Calculated properties

Task: estimate the GLLB-SC result for the cadmium lead oxide CdPbO2 (P4mm) (at 3 GPa).
Answer: calculated smallest direct gap 3.136 eV

Task: estimate the r2SCAN+rVV10 result for the molybdenum tungsten sulfide Mo3WS8 (Imm2) (-2% biaxial strain in the (010) plane).
Answer: calculated smallest direct gap 1.597 eV

Q: What does HSE06@PBE give for GeSi5N8 (R-3m)?
A: The calculated smallest direct gap is 3.749 eV.

Measurements on unstrained Si3N4 (cubic spinel, Fd-3m) find a band gap of 4.8 eV (powder, soft X-ray absorption and emission spectroscopy).
Q: What does PBEsol give for β-Si3N4 (+0.75% uniaxial strain along [0001])?
A: The calculated smallest direct gap is 4.272 eV.

As measured, unstrained Hg3Bi2S2Cl8 (C2/m) has a band gap of 3.26 eV (optical measurement).
Task: estimate the GLLB-SC result for Hg3Bi2S2Cl8 (C2/m) (-3% biaxial strain in the (001) plane, other dimensions held).
Answer: calculated smallest direct gap 5.135 eV

Experimentally, unstrained NaNbO3 (Pbcm) has a smallest direct gap of 4.45 eV (295 K, spectroscopic ellipsometry).
Task: estimate the HSE06@PBE result for the sodium niobium oxide NaNbO3 (R3m) (+3.6% biaxial strain in the (11-20) plane).
Answer: calculated smallest direct gap 5.132 eV

Task: estimate the r2SCAN result for B2PN (P-4m2).
Answer: calculated smallest direct gap 0.681 eV

Q: What does r2SCAN give for the indium gallium aluminum oxide In2GaAlO6 (R3) (at 10 GPa)?
A: The calculated smallest direct gap is 3.178 eV.

Q: What does mBJ give for the yttrium lutetium oxide YLuO3 (P63/mmc) (-3.6% uniaxial strain along [0001])?
A: The calculated smallest direct gap is 5.052 eV.

Measurements on unstrained MgTiO3 (geikielite, R-3) find a band gap of 3.7 eV.
Q: What does GW (G0W0 from PBEsol) give for the magnesium titanium oxide MgTiO3 (R-3) (on the lattice of MgSnO3)?
A: The calculated smallest direct gap is 5.489 eV.

Q: What does GW (G0W0 from PBEsol) give for CuPt-ordered GaAlAs2 (R3m)?
A: The calculated smallest direct gap is 1.709 eV.

Task: estimate the HSE06@PBE result for the cadmium tin zinc oxide Cd2SnZnO4 (Pmm2) (-1% uniaxial strain along [001]).
Answer: calculated smallest direct gap 2.370 eV

When unstrained KTaO3 (Pm-3m) is measured, the smallest direct gap is 4.15 eV (295 K, spectroscopic ellipsometry).
Task: estimate the GW (G0W0 from PBE) result for the potassium tantalum oxide KTaO3 (Pm-3m) (+3% uniaxial strain along [110]).
Answer: calculated smallest direct gap 3.870 eV

Experimentally, InAs0.50Sb0.50 (alloy, zinc blende, F-43m) has a band gap of 0.11 eV (film, 5 K, magneto-infrared transmission).
Q: What does r2SCANh give for In2AsSb (P3m1) (remark: doubtful: the k-mesh, or the interpolation on it, may be too coarse)?
A: The calculated smallest direct gap is 0.224 eV.

Q: What does LDA give for K2PO3F (Pnma) (+2.4% uniaxial strain along [100])?
A: The calculated smallest direct gap is 4.346 eV.

In experiments on AlSb (F-43m), the smallest direct gap is 2.22 eV (zincblende, 298 K, electroreflectance).
Task: estimate the PBEsol result for the aluminum antimonide AlSb.
Answer: calculated smallest direct gap 1.205 eV